DFT results

Within SCAN, sperrylite (PtAs2) is found to have a longitudinal acoustic velocity (v_L) of 5.28 km s⁻¹, a transverse acoustic velocity of 3.11 km s⁻¹ and a θ_D of 391 K. In experiments on it, the Debye temperature is 325 K (approximate).
Within revPBE, TbMnO3 (space group Pnma) (remark: of the electrons alone, at long wavelengths) is found to have a refractive index (RI) of 2.69 and a double refraction of 0.192.
Within HSE06, spinel ZnCr2Se4 is found to have a calculated E_g^dir of 1.36 eV. In the lab, ZnCr2Se4 (Fd-3m) shows an optical gap of 1.28 eV (spinel, absorption edge).
tetragonal CaC2 (space group I4/mmm) was studied in PBEsol, where its volume per atom equals 15.4 A^3/atom. When CaC2 (P-1) is measured, the volume is 16.32 Å³/atom (diffraction).